| compound | space group | case | functional | remark | result | observed |
|---|---|---|---|---|---|---|
| cubic ZnTe | - | - | DFT-PBE | - | density 5.433 g cm⁻³; average nearest-neighbour interatomic distance 2.676 Å; lattice parameter a 6.179 Å; min. NN distance for Zn 2.676 Å | density = 5.636 g/cm³ (cubic, single crystal, 298 K), a = 6.101 Å (powder, X-ray diffraction) |
| Li2Y | #227 | - | MACE-MPA-0 (machine-learned potential) | - | compression modulus 15 GPa | - |
| PbGe3SeSTe2 | #6 | - | RPBE | - | theoretical VBM–CBM gap 0.48 eV | - |
| ZrTa2NbN4 | #65 | at p = 4.5 GPa | SevenNet-l3i5 (machine-learned potential) | - | V/N 11.0 Å^3/atom | - |
| FeAlO3 | #148 | - | DFT (LDA) | - | maximum local spin moment 4.063 μB | - |
| VWCO | #160 | - | DFT-PBE | - | V/N 10.6 Å^3/atom | - |
| TaOs2Al | #225 | - | DFT-PBEsol | - | V/N 14.7 Å^3/atom | - |
| A15 V3Ge | Pm-3n | - | DFT-PBEsol | without LO-TO splitting | highest phonon wavenumber at q = 0 (without LO–TO splitting) 279 cm⁻¹ | - |
| Na4IrO4 | #87 | -3.6% [110] uniaxial strain, lateral dimensions fixed | DFT-PBE | - | average nearest-neighbour interatomic distance 2.093 Å; shortest Ir–X distance (X in the first shell) 1.932 Å; longest Ir bond length in the first coordination shell 1.935 Å | - |
| MoRu3 | #44 | - | PET-OMat-S (machine-learned potential) | - | V/N 14.2 Å^3/atom | - |
| Al2AsSb | R3m | -1.5% biaxial strain in the (0001) plane | DFT (LDA) | - | lattice parameter a 4.100 Å; lattice parameter c 20.61 Å; density 4.162 g cm⁻³; average nearest-neighbour interatomic distance 2.489 Å; shortest Al–X distance (X in the first shell) 2.446 Å; longest Al bond length in the first coordination shell 2.642 Å | - |
| InGaS3 | C2/m | - | DFT-PBEsol | - | modulus of rigidity (Hill average) 20.04 GPa; Hill Young's modulus E_H 54.38 GPa; ν_VRH 0.356; isotropic aggregate V_P 4.500 km/s; polycrystalline shear wave velocity 2.125 km/s | - |
| Y2InP3 | #187 | - | WC | doubtful: it includes the strain energy of another functional's geometry | E_form -0.96 eV atom⁻¹ | - |
| InAlN2O8 | #5 | - | SevenNet-l3i5 (machine-learned potential) | - | lowest optical phonon frequency at Γ (imaginary shown as negative) 78.51 cm⁻¹ | - |
| MnSnTi2O6 | R3 | on the lattice of MnCoTi2O6 | DFT-PBEsol | - | average nearest-neighbour interatomic distance 1.903 Å; mean bond length between the Sn site and its 6 nearest neighbours 2.376 Å | - |
| Ge2TiSbTe5 | #156 | under uniaxial strain of -1% in the [11-20] direction | rev-vdW-DF2 | - | V/N 28.0 Å^3/atom | - |
| L12 LaTl3 | Pm-3m | - | DFT-r2SCAN | doubtful: it includes the strain energy of another functional's geometry | E_form -0.44 eV atom⁻¹ | formation enthalpy = -181 kJ/mol, or -0.468 eV/atom (AuCu3 type, 298 K, calorimetry) |
| MgGeSb2 | #33 | - | DFT-r2SCAN | - | E_form -0.13 eV atom⁻¹ | - |
| Pb2SnTiO6 | P4mm | - | DFT-PBE | - | hole effective mass (harmonic mean over directions) 0.635 m_0; structural energy difference relative to the P4/mmm form -37.04 meV atom⁻¹ | - |
| HfTi3O8 | P-4m2 | -0.5% biaxial strain in the (100) plane | DFT-PBEsol | - | V/N 11.9 Å^3/atom | - |
| Ti3VAl2C2 | #156 | - | DFT (LDA) | - | average DOS within approximately ±0.2 eV of the Fermi level 0.431 states/eV per atom | - |
| CoRu | P3m1 | - | r2SCAN+rVV10 | doubtful: it includes the strain energy of another functional's geometry | E_form 0.22 eV atom⁻¹ | - |
| PdCu3InBi | P-6m2 | at 2 GPa | DFT-PBE | - | V/N 17.2 Å^3/atom | - |
| MnN | #225 | - | DFT-PBEsol | not the ground state | density 6.899 g cm⁻³; average nearest-neighbour interatomic distance 2.024 Å; lattice parameter a 4.049 Å; min. NN distance for Mn 2.024 Å | - |
| AuCuCl2 | P4/mmm | - | DFT-PBE | without LO-TO splitting | highest phonon wavenumber at q = 0 (without LO–TO splitting) 417 cm⁻¹ | - |
| RuNiGe | #194 | - | DFT-PBEsol | - | V/N 12.7 Å^3/atom | - |
| AlNbO4 | #65 | - | DFT (LDA) | - | lattice parameter a 6.340 Å; unit cell dimension b 6.448 Å; lattice parameter c 2.961 Å; density 5.045 g cm⁻³; average nearest-neighbour interatomic distance 1.924 Å; shortest Nb–X distance (X in the first shell) 1.953 Å | - |
| YN | #194 | - | DFT-HSE06 | - | theoretical VBM–CBM gap 1.71 eV | YN (Fm-3m): band gap = 1.5 eV |
| Ca3PbSe | #221 | at p = 1 GPa | rSCAN | doubtful: differences from other cells or methods may come from unequal k-meshes, smearings or other settings | modulus of rigidity (Hill average) 24.64 GPa; Hill Young's modulus E_H 60.15 GPa; second-order elastic constant C11 96.82 GPa; second-order elastic constant C12 5.47 GPa; second-order elastic constant C44 15.87 GPa; ν_VRH 0.221 | - |
| B2NP | #160 | - | DFT (LDA) | doubtful: the gap is so narrow that the bands may be inverted | conduction-band effective mass 0.40 m_0 | - |
| Ga2AlAs2Sb | #119 | -0.5% (001) biaxial strain | DFT-PBE | - | elastic strain energy 0.418 meV atom⁻¹; average in-plane stress (tensile positive) -0.488 GPa | - |
| WTiO4 | #65 | at p = 8 GPa | DFT-PBE | - | average DOS within approximately ±0.2 eV of the Fermi level 0.592 states/eV per atom | - |